Compound & Space group & Case & Functional & Theoretical Eg [eV] & experiment \\
\hline
CsCl-type RuV & - & +1.5% [111] uniaxial strain & HSE06 & 0.00 & unstrained RuV (CsCl type, Pm-3m): band gap 0 eV (a metal, no gap) \\
NOSe2 & P-1 & at a pressure of 2 GPa & HSE06+D3(BJ) & 1.35 & - \\
half-Heusler BiCoZr & - & - & HSE06 & 1.31 & - \\
RbCo2P2 & I4/mmm & - & r2SCAN & 0.00 & - \\
BaGa2 & I4_1/amd & - & HSE06 & 0.00 & - \\
B6Ga2N5P3 & P3m1 & lattice fixed to that of Al2B6N5P3 & GFN1-xTB (tight binding) & 0.15 & - \\
In2NP & R3m & - & LDA & 0.00 & - \\
As3ScTe6 & R3m & - & HSE06+D3(BJ) & 0.66 & - \\
GaS & R-3m & -0.5% [0001] uniaxial strain & GW (G₀W₀@HSE06) & 2.73 & GaS (3-layer polytype, R-3m): band gap 2.55 eV (film, room-temperature photoluminescence) \\
HfTaGa & Fmmm & - & r2SCAN & 0.00 & - \\
CoRu5Ta2 & I4/mmm & at a pressure of 1.5 GPa & r2SCAN & 0.00 & - \\
ordered Sn0.4375Ge0.375Si0.1875 & Pm & - & HSE06 & 0.00 & - \\